Calculated properties

| formula | symmetry | case | experiment | functional | remark | result |
|---|---|---|---|---|---|---|
| HfPtZn₂ | No. 63 | - | - | r2SCAN | - | B0 144 GPa |
| Ca₃Al₃SbSi₂O₁₄ | No. 150 | interstitial Zn | - | the study of a defect (r²SCAN, against HSE06's band edges) | - | E_form (mid-gap Fermi level, growth conditions favoring the defect) 2.79 eV; formation energy of the interstitial with the Fermi level at midgap, referenced to the pure element 1.54 eV |
| LaZrRh | I4/mmm | - | - | r²SCAN+rVV10 | - | mean atomic volume 24 A^3/atom |
| LiSrGaN2 | C2/m | site: Sr2 | - | r²SCAN+U ΔSCF | - | Stokes shift of the Ce³⁺ emission 0.26 eV |
| TiSn₂O₆ | No. 136 | - | - | HSE06 with spin-orbit coupling where it matters, at 300 K | - | electron density-of-states effective mass (HSE06) 1.05 m₀ |
| SrGaAlS₄ | No. 70 | - | - | an estimate of Ce³⁺'s light (r²SCAN+U ΔSCF and a learned potential's force constants) | - | estimated Stokes shift for trivalent cerium 0.09 eV; estimated PL linewidth of each Ce(III) doublet component at T = 300 K 119 meV |
| La4Ir2Cl | R-3m | - | - | r2SCAN | - | enthalpy of formation -1.2 eV/atom |
| (110) PtSn₇W₈O₃₂ surface | No. 5 | - | - | r2SCAN | - | specific surface energy 0.4 J/m2 |
| (110) GdPd₂Ga surface | No. 62 | - | - | r2SCAN | - | specific surface energy 1.3 J/m2 |
| 6H-CaAlSi | No. 194 | - | - | PBEsol | - | enthalpy of formation -0.4 eV/atom |
| (110) La₅CuAg₄ surface | No. 123 | - | - | r2SCAN | - | specific surface energy 0.9 J/m2 |
| ZrMoO₄ | No. 13 | - | - | r²SCAN+U+rVV10 | the magnetic order is undecided | magnetic moment per atom 0.3 μB/atom |
| (110) MgPt₇(SO₄)₈ surface | No. 2 | - | - | r2SCAN | may be polar | specific surface energy 0.6 J/m2 |
| Zr₃GeO₈ | No. 121 | - | - | an optimally tuned hybrid with spin-orbit coupling | - | calculated band gap 6.2 eV |
| rock-salt BaSe | - | - | band gap 3.42 eV (NaCl type, single crystal, 2 K, indirect, X conduction band to Γ valence band) | HSE06 | - | calculated band gap 2.8 eV |
| K₂NaCl₃ | No. 164 | - | - | r2SCAN | - | mean atomic volume 28 A^3/atom |